DFT results

| Crystal | Space group | Case | Theory | Remark | Result | experiment |
|---|---|---|---|---|---|---|
| Pt4Si3Ge | Pm | -3% uniaxial strain along [001] | GGA-PBEsol | - | electronic density of states near the Fermi level (within about 0.2 eV) 0.231 states/eV per atom; energy difference ΔE with respect to the unstrained lattice 7.813 meV/atom; uniaxial stress (tension positive) -5.419 GPa | - |
| tetragonal Mo2Co | I4/mcm | - | HSE | - | electronic density of states near the Fermi level (within about 0.2 eV) 0.731 states/eV per atom | - |
| rhombohedral Pd2NiSn4 | R-3m | - | r²SCAN | - | electronic density of states near the Fermi level (within about 0.2 eV) 0.354 states/eV per atom | - |
| tetragonal Y3PtNi2 | P4/mmm | - | HSE03 | - | electronic density of states near the Fermi level (within about 0.2 eV) 0.546 states/eV per atom | - |
| tetragonal Hf2MoCu | P4/mmm | with the lattice vectors of Hf2MoPt | r2SCAN+SOC | - | electronic density of states near the Fermi level (within about 0.2 eV) 0.877 states/eV per atom; average Fermi velocity 3.886 10⁵ m/s | - |
| tetragonal FeNiP | P4/nmm | - | rev-vdW-DF2 | - | electronic density of states near the Fermi level (within about 0.2 eV) 1.029 states/eV per atom; electron spin polarization in an energy window around EF -67.62 %; largest atomic spin magnetic moment 0.958 μ_B | - |
| hexagonal Sc3CoAl3Si2 | P-62m | - | DFT-LDA | - | electronic density of states near the Fermi level (within about 0.2 eV) 0.326 states/eV per atom | - |
| orthorhombic Ti5Pd | Cmmm | - | r²SCAN | - | electronic density of states near the Fermi level (within about 0.2 eV) 1.237 states/eV per atom | - |
| cubic LaSc3S4 | Pm-3m | +1.5% equibiaxial strain in (001) | GGA-PBEsol | - | electronic density of states near the Fermi level (within about 0.2 eV) 0.579 states/eV per atom; energy difference ΔE with respect to the unstrained lattice 6.863 meV/atom; average in-plane normal stress (+ tensile, − compressive) 3.586 GPa | - |
| NaRh3B | P6/mmm | on the lattice of NaPt3B | HSE | - | electronic density of states near the Fermi level (within about 0.2 eV) 0.574 states/eV per atom | - |
| Mo2CuAl | I4/mmm | - | GGA-PBEsol | - | electronic density of states near the Fermi level (within about 0.2 eV) 0.544 states/eV per atom; average Fermi velocity 5.274 10⁵ m/s; isotropically averaged Drude plasma energy 5.944 eV; intraband plasma energy for polarisation parallel to the basal plane 6.583 eV; intraband plasma energy for polarisation parallel to the c axis 4.396 eV; ⟨ρλ⟩ (orientational average) 8.708 10⁻¹⁶ Ω m² | - |
| rhombohedral PtAu | R-3m | - | HSE03 | - | electronic density of states near the Fermi level (within about 0.2 eV) 0.375 states/eV per atom; average Fermi velocity 9.670 10⁵ m/s | - |
| monoclinic V2Al3 | C2/m | - | DFT-LDA | - | electronic density of states near the Fermi level (within about 0.2 eV) 0.414 states/eV per atom | - |
| orthorhombic Y2Ir2In | Immm | - | r2SCAN+D3(BJ) | - | electronic density of states near the Fermi level (within about 0.2 eV) 0.627 states/eV per atom | - |
| monoclinic MoIrCuAl3 | P2/m | - | GGA-PBEsol | - | electronic density of states near the Fermi level (within about 0.2 eV) 0.609 states/eV per atom; shear modulus (VRH average) 48.57 GPa; Young's modulus (Voigt–Reuss–Hill average) 129.3 GPa; isotropically averaged Drude plasma energy 4.127 eV; ⟨ρλ⟩ (orientational average) 13.80 10⁻¹⁶ Ω m²; Poisson's ratio (Hill) 0.332 | - |
| MgZr3N | Pmmm | - | r²SCAN | - | electronic density of states near the Fermi level (within about 0.2 eV) 0.500 states/eV per atom | - |
| tetragonal LaIrIn3 | I4mm | - | DFT-LDA | - | electronic density of states near the Fermi level (within about 0.2 eV) 0.565 states/eV per atom | - |
| tetragonal RhCu4Al5 | P4/m | - | GGA-PBEsol | - | electronic density of states near the Fermi level (within about 0.2 eV) 0.228 states/eV per atom; shear modulus (VRH average) 64.86 GPa; Young's modulus (Voigt–Reuss–Hill average) 169.7 GPa; C11 239.9 GPa; C12 82.33 GPa; C13 122.7 GPa | - |
| Zr3Sb | Pm-3m | - | r²SCAN | - | electronic density of states near the Fermi level (within about 0.2 eV) 1.267 states/eV per atom; average Fermi velocity 3.158 10⁵ m/s; isotropically averaged Drude plasma energy 4.621 eV; ⟨ρλ⟩ (orientational average) 9.454 10⁻¹⁶ Ω m² | - |
| CoPt2Al4 | R-3m | +1.2% biaxial strain in the (0001) plane | DFT-LDA | - | electronic density of states near the Fermi level (within about 0.2 eV) 0.198 states/eV per atom | - |
| orthorhombic ordered W0.5Mo0.5N | Amm2 | - | r2SCAN+D3(BJ)+SOC | - | electronic density of states near the Fermi level (within about 0.2 eV) 0.520 states/eV per atom | - |
| tetragonal Sr2Cr3As2O2 | I-4m2 | at p = 12 GPa | mBEEF | - | electronic density of states near the Fermi level (within about 0.2 eV) 0.222 states/eV per atom; electron spin polarization in an energy window around EF 0.73 %; largest atomic spin magnetic moment 3.371 μ_B | Sr2Cr3As2O2 (I4/mmm) at ambient pressure: ordered moment = 2.19 μB (for Cr, 4 K, neutron powder diffraction) |
| tetragonal V2Co3 | I4/mmm | - | PBEsol+SOC | - | electronic density of states near the Fermi level (within about 0.2 eV) 1.015 states/eV per atom; largest atomic spin magnetic moment 1.179 μ_B; magnitude of the largest atomic orbital magnetic moment 0.053 μ_B | - |
| tetragonal NiAu4In | P4/mmm | - | HSE | doubtful | electronic density of states near the Fermi level (within about 0.2 eV) 0.317 states/eV per atom | - |
| hexagonal TiRh3 | P6_3/mmc | - | r2SCAN+SOC | - | electronic density of states near the Fermi level (within about 0.2 eV) 0.773 states/eV per atom | - |
| Mo4W5 | P-3m1 | +1.5% shear strain between [1-100] and [0001] | GGA-PBEsol | - | electronic density of states near the Fermi level (within about 0.2 eV) 0.512 states/eV per atom; energy difference ΔE with respect to the unstrained lattice 1.754 meV/atom; shear stress σs 2.389 GPa | - |
| hexagonal TiNiP | P6_3/mmc | - | DFT-LDA | - | electronic density of states near the Fermi level (within about 0.2 eV) 0.711 states/eV per atom | - |
| trigonal Ge2O | P-3m1 | - | HISS | - | electronic density of states near the Fermi level (within about 0.2 eV) 0.259 states/eV per atom; average Fermi velocity 12.18 10⁵ m/s | - |
| AgCuAl | P-3m1 | on the lattice of PtCuAl | r²SCAN | - | electronic density of states near the Fermi level (within about 0.2 eV) 0.205 states/eV per atom; isotropically averaged Drude plasma energy 8.043 eV; intraband plasma energy for polarisation parallel to the basal plane 8.382 eV; intraband plasma energy for polarisation parallel to the c axis 7.316 eV; ⟨ρλ⟩ (orientational average) 9.883 10⁻¹⁶ Ω m²; ρλ perpendicular to the c-axis 9.114 10⁻¹⁶ Ω m² | - |
| orthorhombic SrAlSi | Cmcm | with the lattice vectors of CaAlSi | r²SCAN | - | electronic density of states near the Fermi level (within about 0.2 eV) 0.477 states/eV per atom; isotropically averaged Drude plasma energy 4.392 eV; ⟨ρλ⟩ (orientational average) 15.88 10⁻¹⁶ Ω m² | - |
| Nb2Ru2CN | Pm | - | HSE | - | electronic density of states near the Fermi level (within about 0.2 eV) 0.352 states/eV per atom | - |
| tetragonal Ta2Nb | I4/mmm | - | r²SCAN | - | electronic density of states near the Fermi level (within about 0.2 eV) 1.337 states/eV per atom; average Fermi velocity 5.134 10⁵ m/s; isotropically averaged Drude plasma energy 8.297 eV; intraband plasma energy for polarisation parallel to the basal plane 8.608 eV; intraband plasma energy for polarisation parallel to the c axis 7.638 eV; ⟨ρλ⟩ (orientational average) 4.592 10⁻¹⁶ Ω m² | - |